Simulation summary

Calculations on ZrNbAs (Pnma) with r2SCAN meta-GGA yield a volume of 18 Å³/atom.
Calculations on LaMoN3 (R3c) with r2SCAN meta-GGA yield a density of 7.00 g/cm³, an energy above competing phases of -7 meV/atom and a cohesive energy of 5.88 eV/atom.
Calculations on spinel Y2CdS4 (Fd-3m) (temperature: 300) with Boltzmann equation in r²SCAN yield a mean lattice thermal conductivity in r2SCAN at 300 K of 6 W/(m K), a lattice thermal conductivity in its worst direction at 300 K by the Boltzmann equation in r2SCAN of 6.03 W/(m K), a ratio of the best direction's lattice thermal conductivity to the worst's at 300 K by the Boltzmann equation in r2SCAN of 1.00, a mean width of the phonons, as a share of their frequency, at 300 K by the Boltzmann equation in r2SCAN of 1.6 % and a share of the lattice thermal conductivity that is tunnelling between modes at 300 K by the Boltzmann equation in r2SCAN of 4 %.
With r2SCAN meta-GGA, we obtain for cubic CsSnI3 (Pm-3m) a theoretical band gap of 0.5 eV.
With optB86b-vdW, we obtain for AgOCN (P21/m) a magnetic moment of 0.0 μB/atom.
With G0W0 with spin-orbit coupling, we obtain for Cs2TlSbI6 (C2/m) a theoretical band gap of 1.6 eV.
Calculations on Mg4HfAl3B4 (P3m1) with r2SCAN meta-GGA yield a width of the hyperbolic range of photon energy of 0.00 eV, a chroma C* of 4, a lightness L* of 93, a redness a* of -1, a yellowness b* of 4 and a least plasma energy over polarisations of 3.94 eV.
With r²SCAN, for the best-conducting or the mean polarisation, we obtain for BaAlSi3 (I4mm) (remark: above a zero of ε1 at 2.06 eV that is too damped to count) an energy of the lowest plasmon for the best-conducting or the mean polarisation of 13.02 eV.
Experiment gives KSb(BO3)2 (Cc) a volume of 12.15 Å³/atom (293 K, diffraction). With r2SCAN meta-GGA, we obtain for KSb(BO3)2 (P-3) a volume of 14 Å³/atom.
With r2SCAN meta-GGA, we obtain for Sc2PbH2 (I4/mmm) a volume of 14 Å³/atom.
With r2SCAN meta-GGA, we obtain for HfSi17N24 (Pm) a formation energy of -1.3 eV/atom.
With r²SCAN+rVV10, we obtain for SiI2 (P21/m) a density of 4.00 g/cm³ and a cohesive energy of 2.88 eV/atom.
Calculations on PdAg3 (Pm-3m) with isotropic Eliashberg theory in PBEsol yield a superconducting temperature by isotropic Eliashberg theory of 0.0 K.
With HSE06 hybrid DFT, we obtain for Mg2SbI (R-3m) a theoretical least direct gap of 1.21 eV.
With r2SCAN meta-GGA, we obtain for SbSeBr (P3m1) a least direct gap in r2SCAN, from whose bands the model starts of 1.12 eV.
As measured, ThTe (Pm-3m) has a volume of 28.27 Å³/atom (diffraction). Calculations on ThTe (P63/mmc) with r2SCAN meta-GGA yield a volume of 32 Å³/atom.
Calculations on HfSnN2 (R3m) with optB86b-vdW yield a formation energy of -0.8 eV/atom.
With at 0 K, the Pockels tensor, we obtain for KVMoO6 (P-1) a largest clamped Pockels coefficient r of 0.00 pm/V, a largest clamped n³r over the permittivity along the field of 0.00 pm/V and a clamped n³r in the best direction of 0.0 pm/V.
Calculations on Y2Mg4Cd2Te (I4/mmm) with r²SCAN, for the best-conducting or the mean polarisation yield an energy of the lowest plasmon for the best-conducting or the mean polarisation of 12.75 eV.
Calculations on LiBrO3·H2O (P1) (gap: HSE06, wavelength: 589, thickness: 500) with r²SCAN with independent particles and HSE06's gap, where absorption reaches 1 per μm (remark: by direct transitions alone, 0.60 eV above the indirect gap) yield a photon energy at which absorption reaches 1 per μm of 6.01 eV.
With r2SCAN meta-GGA, we obtain for Cs2TeO4 (P4122) an electronic permittivity by r2SCAN of 2.94.
With the Bethe-Salpeter equation (on r²SCAN's bands), we obtain for SnWO4 (I41/a) a binding energy of the lowest singlet exciton by the Bethe-Salpeter equation of 0.397 eV, a height of the first bright exciton above the lowest singlet of 0.000 meV and a total oscillator strength of the first bright exciton of 4.64 per nm³.
Calculations on RbBrF2 (R-3m) with HSE06 hybrid DFT yield a theoretical least direct gap of 4.77 eV.
With HSE06 hybrid DFT, we obtain for Tm2O2S (P-3m1) (remark: 4f levels left out) a theoretical least direct gap of 4.24 eV.